Computed values

HfOCl2 (No. 160), at 0.5 GPa; HSE06+D3; unit-cell parameter a: 3.527 angstrom; lattice parameter c: 20.36 angstrom; mass per unit volume: 6.027 g/cm³; ⟨dNN⟩: 2.395 angstrom; Cl-site bond length averaged over the 6 nearest neighbours: 2.755 angstrom
ZrTiV3Ir (No. 160); r²SCAN; unit-cell parameter a: 5.086 angstrom; lattice parameter c: 12.61 angstrom; mass per unit volume: 8.535 g/cm³; ⟨dNN⟩: 2.690 angstrom
Lu4AsTe3 (No. 65), at 1.5 GPa; r²SCAN; unit-cell parameter a: 8.446 angstrom; b: 11.85 angstrom; lattice parameter c: 4.146 angstrom; mass per unit volume: 9.267 g/cm³; ⟨dNN⟩: 2.857 angstrom; minimum distance from Te to its nearest neighbors: 2.967 angstrom
AlAuB4 (No. 191), at 3 GPa; r²SCAN; unit-cell parameter a: 3.019 angstrom; lattice parameter c: 7.129 angstrom; mass per unit volume: 7.885 g/cm³; ⟨dNN⟩: 1.995 angstrom; minimum distance from Al to its nearest neighbors: 2.307 angstrom; d_max from Al to its first coordination shell: 2.307 angstrom
TaMo3 (No. 71), under uniaxial strain of -2% in the [001] direction; r²SCAN; unit-cell parameter a: 3.201 angstrom; b: 4.550 angstrom; lattice parameter c: 8.837 angstrom; mass per unit volume: 12.10 g/cm³; ⟨dNN⟩: 2.714 angstrom; minimum distance from Ta to its nearest neighbors: 2.757 angstrom
Ni3GeTe2 (No. 194); r2SCAN+D3(BJ); unit-cell parameter a: 3.901 angstrom; lattice parameter c: 16.26 angstrom; mass per unit volume: 7.807 g/cm³; ⟨dNN⟩: 2.460 angstrom; vs experiment: a = 3.911, c = 16.02 Å (hexagonal), density = 7.89 g/cm³ (hexagonal, X-ray density)
Co2CuAl4 (C2/m); r²SCAN; unit-cell parameter a: 10.31 angstrom; b: 2.752 angstrom; lattice parameter c: 6.655 angstrom; mass per unit volume: 5.089 g/cm³; ⟨dNN⟩: 2.436 angstrom; lattice angle β of the conventional cell: 91.91 °
MgZn2WN4 (No. 121); r²SCAN; unit-cell parameter a: 4.701 angstrom; lattice parameter c: 8.984 angstrom; mass per unit volume: 6.605 g/cm³; ⟨dNN⟩: 1.942 angstrom
Ti6ZnSn (No. 123), under uniaxial strain of -2% in the [001] direction; r²SCAN; unit-cell parameter a: 4.096 angstrom; lattice parameter c: 16.13 angstrom; mass per unit volume: 5.784 g/cm³; ⟨dNN⟩: 2.848 angstrom; minimum distance from Zn to its nearest neighbors: 2.815 angstrom; d_max from Zn to its first coordination shell: 2.896 angstrom
VPtS3Se (No. 156), FM ordering; r2SCAN+D3(BJ); unit-cell parameter a: 3.456 angstrom; lattice parameter c: 11.11 angstrom; mass per unit volume: 6.088 g/cm³; ⟨dNN⟩: 2.398 angstrom
CuBi2S3F (No. 11), under uniaxial strain of -1% in the [010] direction; GGA-PBEsol; unit-cell parameter a: 7.309 angstrom; b: 3.852 angstrom; lattice parameter c: 10.11 angstrom; mass per unit volume: 7.270 g/cm³; ⟨dNN⟩: 2.458 angstrom; minimum distance from S to its nearest neighbors: 2.354 angstrom
N (No. 4), at 1 GPa; r2SCAN+D3(BJ); unit-cell parameter a: 3.372 angstrom; b: 6.228 angstrom; lattice parameter c: 3.486 angstrom; mass per unit volume: 1.373 g/cm³; ⟨dNN⟩: 1.106 angstrom; minimum distance from N to its nearest neighbors: 1.106 angstrom; vs experiment: N2 (α (cubic), Pa-3) at ambient pressure: density = 1.0265 g/cm³ (low temperature)
Al3GaSe6 (No. 8), (001) plane strained biaxially by -1.5%; HSE; unit-cell parameter a: 12.99 angstrom; b: 6.978 angstrom; lattice parameter c: 7.114 angstrom; mass per unit volume: 3.791 g/cm³; ⟨dNN⟩: 2.366 angstrom; minimum distance from Se to its nearest neighbors: 2.332 angstrom
CaSmCrO4 (No. 36); PBE+U; unit-cell parameter a: 5.391 angstrom; b: 11.79 angstrom; lattice parameter c: 5.618 angstrom
V4Co4SiGe3 (P-43m); GGA-PBEsol; unit-cell parameter a: 5.425 angstrom; mass per unit volume: 7.130 g/cm³; ⟨dNN⟩: 2.340 angstrom
UIr (No. 14), under uniaxial strain of +1.5% in the [010] direction; GGA-PBEsol; unit-cell parameter a: 5.563 angstrom; b: 10.40 angstrom; lattice parameter c: 5.505 angstrom; mass per unit volume: 18.21 g/cm³; ⟨dNN⟩: 2.736 angstrom; minimum distance from U to its nearest neighbors: 2.720 angstrom; vs experiment: UIr (P21/c): b = 10.59 Å (on the paper's own axes)
Cd4ZnHgSe5Te (No. 8); HSE; unit-cell parameter a: 16.11 angstrom; b: 4.338 angstrom; lattice parameter c: 10.36 angstrom; mass per unit volume: 5.897 g/cm³; ⟨dNN⟩: 2.618 angstrom; lattice angle β of the conventional cell: 105.6 °
HgVF6 (No. 148); GGA-PBEsol; unit-cell parameter a: 5.206 angstrom; lattice parameter c: 14.46 angstrom; mass per unit volume: 5.363 g/cm³; ⟨dNN⟩: 1.907 angstrom
Ba3Au4In2 (C2/m), -2.4% uniaxial strain along [010]; r²SCAN; unit-cell parameter a: 12.78 angstrom; b: 4.697 angstrom; lattice parameter c: 9.699 angstrom; mass per unit volume: 8.944 g/cm³; ⟨dNN⟩: 3.003 angstrom; minimum distance from Ba to its nearest neighbors: 3.309 angstrom
MoWIr6Ge8 (No. 146), at 4 GPa; r²SCAN; unit-cell parameter a: 6.961 angstrom; lattice parameter c: 17.22 angstrom; mass per unit volume: 13.88 g/cm³; ⟨dNN⟩: 2.440 angstrom; minimum distance from Ir to its nearest neighbors: 2.425 angstrom; d_max from Ir to its first coordination shell: 2.497 angstrom
In3Ga4P3Sb4 (No. 160), at 8 GPa; r²SCAN; unit-cell parameter a: 4.095 angstrom; lattice parameter c: 71.43 angstrom; mass per unit volume: 5.778 g/cm³; ⟨dNN⟩: 2.471 angstrom; minimum distance from Ga to its nearest neighbors: 2.298 angstrom; d_max from Ga to its first coordination shell: 2.570 angstrom
FeIr2Zn (No. 123), (001) plane strained biaxially by +3%; GGA-PBEsol; unit-cell parameter a: 2.797 angstrom; lattice parameter c: 6.826 angstrom; mass per unit volume: 15.72 g/cm³; ⟨dNN⟩: 2.586 angstrom; minimum distance from Zn to its nearest neighbors: 2.666 angstrom; d_max from Zn to its first coordination shell: 2.797 angstrom
GaAl4AsSb4 (No. 44); r²SCAN; unit-cell parameter a: 4.306 angstrom; b: 21.51 angstrom; lattice parameter c: 6.063 angstrom; mass per unit volume: 4.375 g/cm³; ⟨dNN⟩: 2.590 angstrom
Ir3Co4Rh (No. 99); r²SCAN; unit-cell parameter a: 2.712 angstrom; lattice parameter c: 13.75 angstrom; mass per unit volume: 15.03 g/cm³; ⟨dNN⟩: 2.539 angstrom; minimum distance from Ir to its nearest neighbors: 2.594 angstrom; d_max from Ir to its first coordination shell: 2.712 angstrom
C4OS5 (No. 7), at 2 GPa; HSE06+D3; unit-cell parameter a: 3.808 angstrom; b: 10.43 angstrom; lattice parameter c: 8.595 angstrom; mass per unit volume: 2.244 g/cm³; ⟨dNN⟩: 1.525 angstrom; minimum distance from C to its nearest neighbors: 1.209 angstrom; vs experiment: C4OS5 (Pc): a = 3.964, b = 11.021 Å (single crystal, 294 K, single-crystal X-ray diffraction, on the paper's own axes)
Cd2Al2SiGeO8F2 (C2), -0.8% uniaxial strain along [010]; HSE; unit-cell parameter a: 6.452 angstrom; b: 8.530 angstrom; lattice parameter c: 7.062 angstrom; mass per unit volume: 5.170 g/cm³; ⟨dNN⟩: 1.805 angstrom; minimum distance from Al to its nearest neighbors: 1.837 angstrom
SrCu2O2 (I41/amd), +1% biaxial strain in the (110) plane; HSE; unit-cell parameter a: 5.494 angstrom; lattice parameter c: 9.933 angstrom; mass per unit volume: 5.468 g/cm³; ⟨dNN⟩: 1.978 angstrom; minimum distance from Sr to its nearest neighbors: 2.484 angstrom; d_max from Sr to its first coordination shell: 2.747 angstrom; vs experiment: unstrained SrCu2O2 (I41/amd): a = 5.469, c = 9.826 Å (powder), density = 5.54 g/cm³ (single crystal, X-ray density, X-ray diffraction)
Ag2HgSnSSe3 (No. 8); GGA-PBEsol; unit-cell parameter a: 8.341 angstrom; b: 8.456 angstrom; lattice parameter c: 7.293 angstrom; mass per unit volume: 6.307 g/cm³; ⟨dNN⟩: 2.518 angstrom; lattice angle β of the conventional cell: 124.6 °
BaBi2Al2O7 (R32), -2% uniaxial strain along [0001]; HSE; unit-cell parameter a: 5.543 angstrom; lattice parameter c: 23.78 angstrom; mass per unit volume: 5.678 g/cm³; ⟨dNN⟩: 1.886 angstrom; minimum distance from Al to its nearest neighbors: 1.731 angstrom; d_max from Al to its first coordination shell: 1.764 angstrom
Ta3NbO10 (No. 8); r²SCAN; unit-cell parameter a: 7.687 angstrom; b: 7.725 angstrom; lattice parameter c: 6.810 angstrom; mass per unit volume: 6.814 g/cm³; ⟨dNN⟩: 1.932 angstrom; lattice angle β of the conventional cell: 106.5 °
Nb4Au3 (P6/mmm); r²SCAN; unit-cell parameter a: 5.314 angstrom; lattice parameter c: 5.106 angstrom; mass per unit volume: 12.80 g/cm³; ⟨dNN⟩: 2.663 angstrom
VCrN (P-31m); r²SCAN; unit-cell parameter a: 4.819 angstrom; lattice parameter c: 8.846 angstrom; mass per unit volume: 6.549 g/cm³; ⟨dNN⟩: 1.941 angstrom